DFT results

## AgPtZr (space group I4mm), cell parameters taken from TiPtAg
DFT-PBEsol results
lowest zone-center optical phonon frequency (negative if imaginary): 159.3 cm⁻¹

## Al3Ga2P3Sb2 (space group R3m)
SevenNet-l3i5 (machine-learned potential) results
compression modulus: 63 GPa

## PoAlGaSe4 (space group I-4)
DFT-HSE06 results
computed Eg^dir: 2.633 eV

## Zn2BaCs2Se4 (space group C2/m)
PET-OMAD-S (machine-learned potential) results
V/N: 32 Å3/atom

## AlBAsSb (space group Pmm2), +4.5% uniaxial strain along [001]
DFT-HSE06 results
computed band-gap energy: 0.0 eV

## Ag4SrSb2 (space group R-3m)
DFT-r2SCAN results
V/N: 24 Å3/atom
lab value: volume 23.19 Å³/atom (295 K, diffraction)

## InAg2Au3 (space group P-6m2)
DFT-r2SCAN results
remark: without LO-TO splitting
highest-frequency Γ mode without LO–TO splitting: 158 cm⁻¹

## Ga3InNAs3 (space group Pm), +3% equibiaxial strain in (010), other strain components zero
r2SCAN+D3(BJ) results
mean density of states in a window of roughly ±0.2 eV centred on EF: 0.045 states/eV per atom
E_strained − E_unstrained: 22.61 meV/atom
mean in-plane stress σ∥ (positive = tensile): 5.535 GPa

## SnPbIn2Rb2 (space group P4mm), sheared by +5.4% between the [001] and [110] axes
OFR2 results
remark: doubtful
mean density of states in a window of roughly ±0.2 eV centred on EF: 0.186 states/eV per atom

## PbCsCO3F (space group P-6m2), (0001) plane strained biaxially by +1.5%
PBEsol+SOC results
V/N: 18 Å3/atom
lab value: unstrained PbCsCO3F (P-6m2): volume 18.35 Å³/atom (293 K, diffraction)

## VNi (space group P21/m), +1.6% uniaxial strain along [010]
DFT-r2SCAN results
mean density of states in a window of roughly ±0.2 eV centred on EF: 1.180 states/eV per atom
avg. Fermi velocity vF: 2.553 10⁵ m/s
E_strained − E_unstrained: 2.951 meV/atom
uniaxial stress (tension positive): 4.942 GPa

## InZrSc (space group I4mm)
DFT-PBEsol results
V/N: 22 Å3/atom

## Ga4PAs2Sb (space group I-4), -3% strain applied along the [110] axis
LC-ωPBE results
remark: without LO-TO splitting
highest-frequency Γ mode without LO–TO splitting: 392 cm⁻¹

## PdTaGe (space group P-62m)
optPBE-vdW results
formation energy: -0.3 eV atom⁻¹

## CaCdO2 (space group R-3m)
RPA@r2SCAN results
formation energy: -2.3 eV atom⁻¹

## Sr6S5Se (space group C2/m), (001) plane strained biaxially by +0.75%
DFT-HSE06 results
remark: without LO-TO splitting
highest-frequency Γ mode without LO–TO splitting: 236 cm⁻¹